crystal & symmetry & case & functional & formation energy per atom [eV/atom] & experimental value \\
\hline
LaYMgO$_{4}$ & P4/nmm & - & r2SCAN & -3.44 & - \\
MgScN & P4/nmm & - & r2SCAN & -1.44 & - \\
CaCuO2 & P4/mmm & - & r2SCAN & -2.00 & - \\
HfTa2Sn3 & F222 & - & r2SCAN & -0.18 & - \\
Mn$_{3}$RuN & P-4m2 & - & PBEsol & -0.17 & - \\
BaCu$_{3}$O$_{4}$ & P4/mmm & - & r2SCAN+U & -1.34 & - \\
Cs$_{3}$Na$_{2}$Tl$_{4}$Sn$_{2}$ & Immm & - & r2SCAN & -0.27 & - \\
ordered Ga$_{0.75}$Al$_{0.25}$N & P6$_{3}$mc & - & HSE06 & -0.80 & - \\
Ga$_{2}$TiS$_{5}$ & P2$_{1}$/c & - & r2SCAN+rVV10 & -0.98 & - \\
AlGeBi & Pmm2 & - & r2SCAN+rVV10 & 0.08 & - \\
Ti2IrO6 & P21/c & - & SCAN & -2.54 & - \\
Nb$_{2}$HgZn$_{2}$Al$_{2}$Si$_{2}$ & Cmcm & - & r2SCAN & -0.30 & - \\
RbCuCoF$_{6}$ & P1 & - & r2SCAN+U & -2.30 & - \\
Ni$_{3}$P$_{2}$ & Cmcm & spin-paired calculation & r2SCAN+rVV10 & -0.42 & - \\
CaY$_{2}$NiO$_{5}$ & Pnma & - & r2SCAN+U & -3.11 & - \\
SmPtGeBr$_{7}$ & P-1 & - & r2SCAN+rVV10 & -1.15 & - \\
Fe$_{2}$CuGe & P6$_{3}$/mcm & - & r2SCAN & 0.00 & - \\
Sc5C2 & I41/a & - & r2SCAN & -0.48 & - \\
Tl3SrBiTe4 & Cm & - & r2SCAN+rVV10 & -0.63 & - \\
MnInAl$_{2}$ & P4/nmm & - & r2SCAN & -0.06 & - \\
Cr$_{6}$Pt & P4/mmm & - & r2SCAN & -0.09 & - \\
Y6CrGe & Pm & - & r2SCAN & -0.15 & - \\
Ca$_{4}$SnO$_{5}$ & P2$_{1}$/c & - & r2SCAN & -2.81 & - \\
SrY$_{2}$S$_{2}$F$_{4}$ & I4/mmm & - & r2SCAN & -3.62 & - \\
YB3O6 & I-42d & - & r2SCAN+rVV10 & -2.99 & - \\
CuRh(SO$_{4}$)$_{2}$ & C2/m & - & r2SCAN & -1.14 & - \\
V$_{2}$WO$_{7}$ & P2$_{1}$ & - & r2SCAN+U+rVV10 & -2.33 & - \\
ZnTi$_{2}$GeS$_{6}$ & Pm & - & r2SCAN+rVV10 & -1.11 & - \\
LiMnAs & P4/nmm & - & r2SCAN+rVV10 & -0.70 & - \\
Bi$_{2}$SnTe$_{5}$ & P-3m1 & - & r2SCAN+rVV10 & -0.23 & - \\
CuHfF$_{2}$ & I-4 & - & r2SCAN & -2.51 & - \\
NbMn$_{2}$ & P6$_{3}$/mmc & - & r2SCAN+rVV10 & -0.07 & formation enthalpy -45.2 kJ/mol (at 298 K, by drop calorimetry) \\